First-principles data

| Compound | Symmetry | Case | Method | Result | experiment |
|---|---|---|---|---|---|
| AlGaMn6N2 | Fm-3m | - | r2SCAN | magnetic moment 1.9 μB/atom | - |
| ordered Ta0.5Nb0.5 | Fd-3m | - | PBEsol | bulk modulus 196 GPa | - |
| Ba2OPo | P4/nmm | - | r2SCAN | density 6.207 g/cm³; mean distance to the nearest neighbour 2.812 Å; lattice constant a 5.125 Å; lattice constant c 10.18 Å; mean distance from the Ba site to its first shell of neighbours 2.658 Å | - |
| N2PTl | Fd-3m | - | PBEsol | formation energy -0.2 eV/atom | - |
| pilsenite (Bi4Te3) | - | - | LDA | volume 33 Å³/atom | volume 34.22 Å³/atom (diffraction) |
| Ir2MoTi3 | Cmmm | (001) in-plane biaxial strain of -0.5% | HISS | density of states within about 0.2 eV of the Fermi level 0.122 states/eV per atom; energy relative to the unstrained cell 1.344 meV/atom; mean in-plane stress, positive in tension -2.864 GPa | - |
| Cd2Mg2STe3 | Pmm2 | - | PBEsol | transverse speed of sound in a polycrystal 1.722 km/s; elastic Debye temperature 183.8 K | - |
| AlGaIn2Se4 | C2 | same cell size and shape as In2AlGaS4 | vdW-DF3-opt1 | density of states within about 0.2 eV of the Fermi level 0.054 states/eV per atom | - |